DFT results

NbTiSr₂O₆ [P4/mmm] was studied in PBEsol, where its lattice constant a equals 3.963 Å, its lattice constant c equals 7.918 Å, its density equals 5.501 g/cm³, its mean distance to the nearest neighbour equals 2.124 Å, its shortest distance from O to its first shell of neighbours equals 1.966 Å and its longest distance from O to its first shell of neighbours equals 1.993 Å. MnPt₂O₄ [Fd3̄m] was studied in PBE+U, where its largest spin moment on one atom equals 4.550 μB. Within PBE, KCrS2 [R-3m] (spins alternating (10-11) planes) is found to have a volume of 20.5 Å³ per atom. Experimentally, KCrS2 (R-3m) has a volume of 19.99 Å³/atom (diffraction). Within MACE-MPA-0 (machine-learned potential), Zr₂HfSiO₈ [C222] is found to have a shear modulus (Hill average) of 50.27 GPa, a Young's modulus (Hill average) of 137.8 GPa, a Poisson's ratio (Hill average) of 0.370, a longitudinal speed of sound in a polycrystal of 6.676 km/s, a transverse speed of sound in a polycrystal of 3.032 km/s and an elastic Debye temperature of 431.9 K. SrLa4HgSe8 [I-4] was studied in PBE+D3(BJ), where its computed smallest direct gap equals 0.685 eV. Cr₂BaSb₂S [P4/mmm] was studied in PET-OMat-S (machine-learned potential), where its volume equals 25.3 Å³ per atom. ordered Sn₀.₅Ge₀.₅ [F222] was studied in PBEsol, where its formation energy equals 0.10 eV per atom. AgNa₃O [Pm3̄m] ((001) plane strained biaxially by -2.4%, remaining dimensions unchanged) was studied in PBEsol (remark: without LO-TO splitting), where its highest zone-center phonon frequency equals 401 cm⁻¹.